First-principles data

| Crystal | Symmetry | Case | Theory | Remark | Result | measured |
|---|---|---|---|---|---|---|
| B$_2$Ir$_2$Y | Fddd | - | r²SCAN+SOC | - | N(E) within ~0.2 eV of E$_F$ 0.425 states/eV per atom | - |
| half-Heusler LiZnAs | F-43m | (110) surface, 12.5 Å film | HISS+SOC | - | calculated electronic band gap 1.9 eV | bulk LiZnAs (F-43m): band gap 1.51 eV (300 K, optical absorption edge) |
| Al$_2$InP$_3$ | R3 | Ge at the Al position (Ge$_{Al}$) (site 1 of 2), 1/16 substitution | hybrid DFT (HSE06) | - | substitution energy 2.4 eV | - |
| half-Heusler TaCoSn | F-43m | Ti substituting for Ta, 1 in 8 | DFT-PBEsol | - | substitution energy 0.0 eV | - |
| AlCr$_6$P | Pm-3 | neutral Al vacancy defect (v$_{Al}$), 32-atom cell, chemical potentials of the pure elements | DFT (LDA) | doubtful: it includes the strain energy of another functional's geometry | ΔE$_f$ 3.2 eV | - |
| HfN$_6$TiZr$_4$ | Pm | - | DFT (r2SCAN) | - | N(E) within ~0.4 eV of E$_F$ 0.343 states/eV per atom | - |
| Ag$_3$AlCa$_2$Ga$_4$ | P-4m2 | neutral Ag vacancy defect (v$_{Ag}$) (8-fold site), 30-atom simulation cell | DFT (LDA) | - | N(E) within ~0.4 eV of E$_F$ 0.452 states/eV per atom | - |
| AgAlCuGaTe$_4$ | C2 | - | evGW0@r²SCAN | - | calculated electronic band gap 0.9 eV | - |
| Nb5WCN5 | Cm | neutral Nb vacancy (site 1 of 5), 36-atom cell | MS1 | - | N(E) within ~0.4 eV of E$_F$ 0.239 states/eV per atom | - |
| Ti2TaAl3 | Cmmm | (010) surface, 17.8 Å film | optB88-vdW | doubtful: it includes the strain energy of another functional's geometry | E$_{surf}$ 1.7 J/m2 | - |
| F$_6$SrVZn | P312 | - | r²SCAN+rVV10 | - | net magnetization 0.3 μB per atom | - |
| Al$_2$NbPt$_3$ | P4/mmm | - | DFT (r2SCAN) | - | unit-cell parameter a 2.829 Å; c lattice constant 11.19 Å; density 13.58 g/cc; average nearest-neighbour interatomic distance 2.676 Å; minimum interatomic distance 2.635 Å | - |
| 2H-niobium(IV) sulfide | P6$_3$/mmc | La at the Nb position (La$_{Nb}$), 1/8 substitution | optB88-vdW | - | substitution energy 1.3 eV | - |
| MoSSe | Pmma | nanosheet, 1-layer slab | rev-vdW-DF2 | - | formation energy from the elements -0.8 eV per atom | - |
| Si2SSe3 | Cm | Cl substituting for Se (site 3 of 3), 1 in 18 | SOGGA11 | - | total spin magnetic moment of the cell 1.001 μ_B; largest local spin magnetic moment μ$_{spin}$ 0.133 μ_B | - |
| Ac$_2$CoO$_6$Sn | C2/m | neutral Co on the Ac site (Co$_{Ac}$), 30-atom cell, chemical potentials of the pure elements | DFT-PBEsol | not the ground state | ΔE$_f$ 7.7 eV | - |